Calculated properties

formula	symmetry	case	method	remark	result	experiment
Nb5N6	P6_3/mcm, #193	uniaxial [11-20] strain of +1.2%	PBEsol	-	calculated band gap 0.00 eV	-
MoSSe	-	sheet, isotropic in-plane strain of +1%	PBE	doubtful	electron affinity 3.81 eV	-
Mg3CdO4	Pm-3m	at 3 GPa	CHGNet 0.3.0 (machine-learned potential)	-	volume 10.7 Å³/atom	-
W2MoSi6	C222	-	PET-OMat-S (machine-learned potential)	-	volume 13.6 Å³/atom	-
CrOI	-	sheet	PBEsol	not the ground state	largest spin moment on one atom 2.382 μB	-
ScCrB4	Pmmm	-	optB88-vdW	doubtful: it includes the strain energy of another functional's geometry	formation energy -0.66 eV/atom	-
CaMgFe4O8	Pmn2_1, #31	-	PBE+U	-	largest spin moment on one atom 4.260 μB	-
V2O5	Pmma	on the lattice of Ta2O5	LDA	-	density of states within about 0.4 eV of the Fermi level 0.222 states/eV per atom	-
Fe5Co4Pt	P4/mmm	-	LDA	-	net magnetic moment 2.01 μB/atom	-
indium antimonide-I	-	-	LDA	-	shear modulus (Hill average) 22.32 GPa; Young's modulus (Hill average) 57.73 GPa; elastic constant C11 66.40 GPa; elastic constant C12 36.55 GPa; elastic constant C44 29.24 GPa; Poisson's ratio (Hill average) 0.293	shear modulus = 23 GPa (isotropic average), Young's modulus = 61.9 GPa (zincblende, isotropic polycrystal average), C11 = 69.18 GPa (zincblende, extrapolated to 0 K from 4.2 K, at 10 MHz, ultrasound), C12 = 35.8 GPa (zincblende), C44 = 30.2 GPa (cubic ZnS structure), Poisson's ratio = 0.298 (isotropic average of measured elastic constants)
Ga3P2As	P3m1, #156	-	PBEsol	-	bulk modulus 80 GPa	-
Sr2InNbO6	Fm-3m, #225	-	PBE	doubtful	mean electron effective mass 2.55 m_e	-
wurtzite aluminum phosphide	P6_3mc, #186	in the GaP lattice	GW (G0W0 from PBE)	-	calculated smallest direct gap 3.464 eV	unstrained AlP (zincblende, F-43m): smallest direct gap = 3.63 eV (at zone centre, extrapolated to 0 K)
Lu2InGaO6	P-3m1, #164	in the Sc2InGaO6 lattice	mBJ	-	mean electron effective mass 0.40 m_e	-
Mg2Zn2S3Se	P3m1	-1.6% biaxial strain in the (0001) plane	PBEsol+D3(BJ)	-	calculated smallest direct gap 1.755 eV	-
K3VSi2O7	Cmcm, #63	-	PBE+U	-	volume 14.3 Å³/atom	-
Sn2GeSiO8	I-4	-	PBE	-	volume 10.5 Å³/atom	-
Pt	Fm-3m	-	vdW-DF-C09	-	calculated band gap 0.00 eV	band gap = 0 eV (a metal, no gap)
InAlSb2	R3m, #160	in the GaAlSb2 lattice	PBEsol	-	calculated smallest direct gap 0.949 eV	-
cobalt(III) phosphate (CoPO4)	P3_121, #152	-	LDA	-	density of states within about 0.4 eV of the Fermi level 0.459 states/eV per atom; spin polarisation near the Fermi level -90.78 %; largest spin moment on one atom 2.862 μB	CoPO4 (Pnma): ordered moment = 3.1 μB (for Co, neutron powder diffraction)
HfZrBr8	P2	on the lattice of HfZrCl8	PBE+D3(BJ)	-	calculated smallest direct gap 2.461 eV	-
Mn6SSe4Te	P3m1	on the lattice of Zn6SSe4Te	AM05	-	net magnetic moment 2.29 μB/atom	-
WVO4	P2_1/c, #14	-	HSEsol	-	calculated band gap 0.00 eV	-
MnVC2	P-6m2	-3% uniaxial strain along [0001]	MACE-MPA-0 (machine-learned potential)	-	volume 8.6 Å³/atom	-
alpha-quartz SiO2	P3221	+3% uniaxial strain along [0001]	PBE	-	calculated smallest direct gap 5.819 eV	unstrained SiO2 (P42/mnm): optical gap = 8.75 eV (single crystal, 290 K, optical absorption threshold)
Hf2TiNbN4	Pmn2_1, #31	-	PET-OMAD-S (machine-learned potential)	-	bulk modulus 258 GPa	-
In2GaAs3	P3m1	on the lattice of In2GaP3	PET-OMat-S (machine-learned potential)	-	shear modulus (Hill average) 24.93 GPa; Young's modulus (Hill average) 68.29 GPa; elastic constant C11 123.8 GPa; elastic constant C12 69.80 GPa; elastic constant C13 64.21 GPa; elastic constant C33 140.8 GPa	-
Pt7NiGe3Si5	Pm, #6	-	PBEsol	-	volume 15.0 Å³/atom	-
MgZnSe2	P-4m2, #115	under biaxial strain of +1% in the (100) plane, other dimensions fixed	PET-MAD-S 1.6 (machine-learned potential)	-	energy relative to the unstrained cell 1.896 meV/atom; mean in-plane stress, positive in tension 1.217 GPa	-
Ag6CuVF12	R-3, #148	-	PBE+U	-	volume 15.7 Å³/atom	-
potassium (K)	Im-3m, #229	-	PBEsol	-	density 0.942 g/cm³	density = 862 kg/m³, or 0.862 g/cm³ (cubic, 298 K)
NdCo9Ga4	I4/mcm	-	PBE	-	volume 13.3 Å³/atom	-